First-principles data

formula	space group	system	theory	calculated VBM–CBM gap [eV]	experimental value
manganese carbodiimide	R-3m	-	vdW-DF-C09	0.96	band gap = 3.4 eV (powder, 295 K, N K-edge X-ray emission and absorption)
CoNiCu4Al4	Cm	at 3 GPa	DFT-LDA	0.00	-
CsIrS2	P63/mmc	-	HSE	2.24	-
SnCo2Fe	P4/mmm	+1.6% (001) biaxial strain, out-of-plane dimension fixed	PBEsol+SOC	0.00	-
Au2AlAsSe4	I-4	-	HSE	1.36	-
InLuS3	Cmc2_1	-	rev-vdW-DF2	1.71	-
Ag3Nb	P4/nmm	uniaxially strained by -1% along [001]	r²SCAN	0.00	-
HgTa3	Pm-3n	-	HSE	0.00	-
Pt5Pd3Fe	Imm2	FM	optB86b-vdW	0.00	-
NaMnPO5	P-1	+3% shear strain between [001] and [010]	GGA-PBEsol	0.68	-
GaAlO3	P2/m	-	GAM	2.30	GaAlO3 (alloy, R-3c): band gap = 6.45 eV (film, XPS energy-loss onset)
Ni2CoTiGe2	P4mm	-	GGA-PBEsol	0.00	-
MgSnPbTe3	Imm2	biaxially strained by +3% in the (100) plane	HSE	0.30	-
C2H4N2S2	P2_1/c	under an applied pressure of 1 GPa	GW (G0W0 from r²SCAN)	4.05	-
cubic zinc sulphide	-	-	evGW@r²SCAN	3.96	band gap = 3.6 eV (sphalerite, at Γ)
Mo3SnS2Se6	P-6m2	-	HSE06+D3(BJ)	0.00	-
ordered PbCd3Se3.5S0.5	Cm	-	HSE	0.66	-
PtNi3Ti3P4	Cm	-	HSE	1.00	-
AlCuRu2	P4/mmm	-	optPBE-vdW	0.00	-
SnHg3S4	P-43m	-	r²SCAN	0.51	-
LaCuAuSn2	I-4m2	-	r²SCAN+SOC	0.00	-
ordered SnS0.75Te0.25	Amm2	biaxially strained by -0.8% in the (100) plane	GGA-PBEsol	0.00	-
ScGe2SbTe5	P3m1	-	GW (G0W0 from HSE06)	0.69	-
CO2	P42/mnm	at 1.5 GPa	PBEsol+D3	6.56	-
Zn5CdSSe5	P3m1	-	r²SCAN0	3.31	-
TlGaFe6	P4/mmm	biaxially strained by -0.75% in the (001) plane	HSE	0.00	-
VWO4	Pmc21	on the lattice of TiVO4	r²SCAN+rVV10	0.00	-
GaScB2O6	R-3	-	r²SCAN	5.04	-
C18H10Cl2P2	P2_1/c	-	HSE06+D3	3.46	-
Pd2AuTl	P42/mmc	at 4 GPa	DFT-LDA	0.00	-
Cu2ZnSnSe3Te	Cm	-	MVS	0.48	-
PbCaTe2	P4/mmm	-	QSGW	1.60	-